First-principles data

Formula, Symmetry, Case, Functional, Result, experimental value
Y-Ti-Ir compound YTi2Ir2, I4/mmm, -, PET-OMat-S (machine-learned potential), V/N 19.4 Å³/atom, -
CsGeO6I, P312, -, vdW-DF3-opt2, CBM effective mass 0.59 m_0, -
HfZr5N5, C2/m, -, MS-B86bl, "near-Fermi-level density of states (DOS, window half-width ≈ 0.4 eV) 0.368 states/eV per atom", -
rock-salt YSb, Fm-3m, -, optB86b-vdW, V/N 29.2 Å³/atom, volume 29.28 Å³/atom (diffraction)
rutile SnO2, P42/mnm, "+3% biaxial strain in the (100) plane, other dimensions held", r²SCAN, calculated energy gap 1.06 eV, "unstrained SnO2 (tetragonal, P42/mnm): band gap 3.6 eV"
Li2ScInS4, P2221, -, HSE06, ΔHf -1.41 eV per atom, -
L12 PtNi3, Pm-3m, +1% isotropic strain within the (111) plane, GGA-PBEsol, lattice parameter a 3.615 Å; density 13.04 g/cc; mean nearest-neighbour distance 2.542 Å; minimum first-shell distance around Pt 2.542 Å; maximum first-shell Pt–neighbour separation r_max 2.570 Å; strain component in the direction normal to (111) -0.662 %, "unstrained PtNi3 (cP4, Pm-3m): a = 3.67 Å"
CsHgNO3Cl2, P63/mmc, "+1% (10-10) biaxial strain, out-of-plane dimension fixed", HSE06, "calculated direct gap Eg,dir 4.582 eV; energy difference ΔE with respect to the unstrained lattice 0.059 meV atom⁻¹; mean in-plane normal stress in the tension-positive convention 0.223 GPa", unstrained CsHgNO3Cl2 (P63/mmc): band gap 3.1 eV